Simulation summary

GGA-PBEsol gives TiWMoCo (No. 44) (-0.5% uniaxial strain along [010]) a net magnetic moment of 0.21 μB per atom.
HSE gives BaPbNCl (No. 25) a volume of 27.4 Å³ per atom.
HSE gives SrCd₂Br₆ (No. 12) a formation energy of -1.44 eV per atom.
rev-vdW-DF2 gives TiMo (No. 227) a bulk modulus of 183 GPa.
vdW-DF3-opt1 predicts that hexagonal WSi2 (P6222) (+1% uniaxial strain along [0001]) has an energy relative to the unstrained cell of 1.255 meV/atom and a uniaxial stress, positive in tension of 3.150 GPa.
SevenNet-l3i5 (machine-learned potential) gives UFe4C4 (I4/m) a lowest optical phonon at the zone centre (negative if imaginary) of 97.12 cm⁻¹.
LDA predicts that Pb₂CdBr₆ (No. 162) (-1.5% uniaxial strain along [11-20]) has an energy relative to the unstrained cell of 0.517 meV/atom and a uniaxial stress, positive in tension of -0.365 GPa.
OFR2 gives YSc₂InN (No. 123) (+1.5% biaxial strain in the (100) plane) a volume of 19.3 Å³ per atom.
Measurements on PdTe (P63/mmc) find a volume of 21.17 Å³/atom (diffraction). MACE-MPA-0 (machine-learned potential) gives kotulskite (PdTe) (No. 194) a volume of 22.4 Å³ per atom.
SevenNet-0 (machine-learned potential) gives Si3Ge2Sn (I-4m2) a lowest optical phonon at the zone centre (negative if imaginary) of 66.54 cm⁻¹.
r2SCAN+D3(BJ)-ATM predicts that C₆H₄Br₂O₂S (No. 7) (-1% biaxial strain in the (001) plane) has a volume of 13.4 Å³ per atom.
rVV10 predicts that C₆F₁₅P (No. 148) (at 1.5 GPa) has a calculated band gap of 4.61 eV.
r²SCAN predicts that ordered ScTe₀.₅S₀.₅ (No. 123) (on the lattice of Sc2TeSe) has a density of states within about 0.2 eV of the Fermi level of 0.734 states/eV per atom, a mean Fermi velocity of 5.247 10⁵ m/s, a shear modulus (Hill average) of 34.20 GPa, a Young's modulus (Hill average) of 87.04 GPa, an elastic constant C11 of 109.3 GPa and an elastic constant C12 of 61.84 GPa.
MACE-MPA-0 (machine-learned potential) gives CaRuCuSi₂ (No. 22) (F222 order) a volume of 16.8 Å³ per atom.
GGA-PBEsol gives B₆P₃AsSb₂ (No. 156) an elastic constant C44 of 105.2 GPa, a Poisson's ratio (Hill average) of 0.168, a Vickers hardness (empirical estimate) of 17.56 GPa, a longitudinal speed of sound in a polycrystal of 7.863 km/s, a transverse speed of sound in a polycrystal of 4.968 km/s and an elastic Debye temperature of 675.5 K.
r²SCAN gives Sc₂InSe (No. 160) a volume of 22.6 Å³ per atom.
GGA-PBEsol gives RaIrPtO₆ (No. 162) a density of 8.416 g/cm³, a mean distance to the nearest neighbour of 2.046 Å, a lattice constant a of 5.324 Å and a lattice constant c of 11.40 Å.
r²SCAN gives Ni₈Mg (No. 139) (on the lattice of Ni8Al) a net magnetic moment of 0.52 μB per atom.
GGA-PBEsol predicts that TiNiCo₂ (No. 123) has a lattice constant a of 3.549 Å, a lattice constant c of 3.539 Å, a density of 8.364 g/cm³, a mean distance to the nearest neighbour of 2.506 Å, a shortest distance from Co to its first shell of neighbours of 2.506 Å and a longest distance from Co to its first shell of neighbours of 2.509 Å.
r²SCAN gives stannite Cu₂ZnSiTe₄ (No. 121) (-1.5% uniaxial strain along [110]) an energy relative to the unstrained cell of 1.470 meV/atom and a uniaxial stress, positive in tension of -1.153 GPa.
PBEsol+SOC predicts that NbSb (P213) (remark: doubtful: it includes the strain energy of another functional's geometry) has a formation energy of -0.27 eV per atom.
Experiment gives CuGaTe2 (I-42d) a band gap of 1.24 eV (300 K, p-type). r²SCAN gives CuGaTe₂ (No. 6) (remark: doubtful: the gap is so narrow that the bands may be crossed or inverted) a calculated band gap of 0.02 eV.
rVV10 predicts that C₂H₆Ca (No. 14) has a formation energy of -0.25 eV per atom.
SOGGA predicts that HfTi₃C₃Si (No. 160) (-0.5% uniaxial strain along [0001]) has a density of states within about 0.2 eV of the Fermi level of 0.281 states/eV per atom.